Computed values

compound, symmetry, case, theory, volume [Å³ per atom], measured
BaLu2Ag3, P4/mmm, -, vdW-DF2, 27.3, -
Cd2Zn3STe4, R3m, -, DFT-PBEsol, 28.5, -
K2HgSnSe4, I-42m, at 1 GPa, WC, 26.8, K2HgSnSe4 (I-42m) at ambient pressure: volume 28.27 Å³/atom (diffraction)
TaVSi2SbP, P4mm, -, hybrid DFT (HSE06), 15.5, -
Ca2PtAuP2, P-6m2, +3% isotropic strain within the (001) plane, DFT (r2SCAN), 21.2, -
TiAgAl5, P4/mmm, -, DFT-PBEsol, 16.8, -
Mg2ScWS3O3, P1, -, OFR2, 15.5, -
NaMg2AlS4, I-42m, +2.4% biaxial strain in the (100) plane, PET-OMat-S (machine-learned potential), 23.7, -
WZnAl2, I-4m2, at a pressure of 10 GPa, hybrid DFT (HSE06), 13.8, -
Sc3NiCu2, Cmmm, +1.5% biaxial strain in the (001) plane, r2SCAN+rVV10, 16.5, -
SiO2 (silicon(IV) oxide), Ibam, -1.2% isotropic strain within the (010) plane, PET-OMat-S (machine-learned potential), 13.5, unstrained SiO2 (P3121): volume 12.62 Å³/atom (diffraction)
chalcopyrite CGSe, -, +2.25% isotropic strain within the (110) plane, DFT (r2SCAN), 22.5, "unstrained CuGaSe2 (I-42d): volume 21.76 Å³/atom (293 K, diffraction)"
Ta2Nb2W4BC3, Cm, -, DFT (r2SCAN), 13.3, -
NaCl-type scandium monophosphide, -, -, PET-OMAD-S (machine-learned potential), 18.0, volume 18.74 Å³/atom (diffraction)
Sn4TiS4Se6, P3m1, +2.25% isotropic strain within the (0001) plane, SevenNet-l3i5+D3(BJ) (machine-learned potential), 24.1, -
Na2AcScSe4, P2/m, -, DFT (r2SCAN), 27.0, -
BaAg2SiSe3S, Cm, -, PET-OMat-S+D3(BJ) (machine-learned potential), 24.8, -
Ba2LaVO6, Fm-3m, -, hybrid DFT (HSE06), 15.1, -
Sn3Ge8Pb, P3m1, -0.75% biaxial strain in the (11-20) plane, r2SCAN+rVV10, 26.6, -
Pt2Cd3, P-3m1, -, PET-OMat-S (machine-learned potential), 20.5, -
In5Cl2Br3, C2/m, -, DFT (r2SCAN), 34.6, -
AlB2N3, P3m1, at a pressure of 3 GPa, DFT-PBEsol, 7.3, -
Al2PAs, P-4m2, -, PET-MAD-S 1.6 (machine-learned potential), 21.7, -
Pb2HfTiO6, Imm2, at a pressure of 12 GPa, DFT (r2SCAN), 13.0, -
HfZrS2Te2, P-3m1, -, r2SCAN+rVV10, 26.5, -
ZrPd4Pt4, Cm, -, r2SCAN+SOC, 15.5, -
AgCd2AlTe4, I-42m, at a pressure of 6 GPa, DFT (LDA), 28.5, -
PdCu4Sb, F-43m, -, optB86b-vdW, 14.0, -
CaZr2TeO8, Cmmm, +3% isotropic strain within the (001) plane, SevenNet-l3i5+D3(BJ) (machine-learned potential), 13.6, -
InGa3SbAs3, Amm2, at 1 GPa, DFT (r2SCAN), 25.2, -
Cs2TeO4 (caesium tellurate), I4/mmm, -, DFT-PBEsol, 18.0, -
Au4SnSiBi4, Pm, -0.75% biaxial strain in the (001) plane, DFT-PBEsol, 25.0, -